1. Sr3YBi3 [P213]: r²SCAN+rVV10 volume 34.7 Å³ per atom
2. Ti7NbN8 [P63/mmc], (10-13) surface: DFT-r2SCAN surface energy 2.64 J/m²
3. SrCu2Se6 [Pnnm]: r²SCAN+rVV10 density 5.49 g/cm³, energy above competing phases 85 meV/atom, cohesive energy 3.48 eV/atom, states at Fermi level 0.36 per eV per atom
4. BiAsO3 [P21/c]: r²SCAN+D4 static permittivity across the layers 21.83
5. SiBS3 [Cmc21]: HSE06+D3 computed band gap 2.47 eV
6. HgAs2 [P43212]: DFT-r2SCAN lattice thermal conductivity in its best direction at 300 K by the Boltzmann equation in r2SCAN 1.39 W/(m K)
7. Zr2FeNiSb2 [I-42d]: HSEsol largest atomic moment 0.99 μB, magnetisation 0.00 T
8. SnTe2S8O18F6 [P-1]: HSE06+D3 computed least direct gap 2.17 eV, density 2.90 g/cm³, energy above competing phases 35 meV/atom
9. NaGaSnP2(0001) [P63mc]: r²SCAN+rVV10 (remark: may be polar) surface energy 0.98 J/m²
10. Sr5Cu2O8 [I4/mmm]: phonons at Γ and the response to a field (r²SCAN+U) static permittivity, as AMSET was given it 13.9, polar phonon's effective energy 44 meV
11. Ag3Cd2In [P2/c]: DFT-r2SCAN density 9.58 g/cm³, cohesive energy 2.25 eV/atom, states at Fermi level 0.27 per eV per atom
12. Ag2CdSnTe4 [I-4], temperature: 600, carriers: electrons, doping: 19: AMSET, without screening, in r²SCAN with spin-orbit coupling mobility of electrons at 600 K by AMSET 635 cm²/(V s), Seebeck coefficient with 10¹⁹ electrons per cm³ at 600 K by AMSET -123 μV/K, peak power factor with electrons at 600 K by AMSET 6.2 μW/(cm K²)
13. HgTe4 [P3121]: r²SCAN+rVV10 density 7.23 g/cm³, energy above competing phases 8 meV/atom, cohesive energy 2.21 eV/atom
14. AgGaAl2Sb2Te2 [P-4m2], temperature: 900, bands: hse06, carriers: electrons, doping: 19: r²SCAN's bands fitted to HSE06's (with spin-orbit coupling) band gap of the bands used, in HSE06 with spin-orbit coupling 1.04 eV
15. germanium telluride [R-3m]: r²SCANh net moment 0.00 μB per atom
16. NaH [F-43m]: DFT-HSE06 highest vibration at Γ, without the longitudinal shift, in HSE06 614 cm⁻¹, scattering efficiency of the strongest Raman line above 50 cm⁻¹ in HSE06 80.6 10⁻⁹ per cm and steradian, scattering efficiency of all the Raman lines above 50 cm⁻¹, longitudinal ones aside, in HSE06 80.6 10⁻⁹ per cm and steradian, share of the strongest Raman line in the spectrum's area, in HSE06 100 %, frequency of the strongest Raman line in HSE06 614 cm⁻¹ [measured: NaH (Fm-3m): highest zone-centre phonon = 500.3 cm⁻¹ (powder, zone-centre TO phonon)]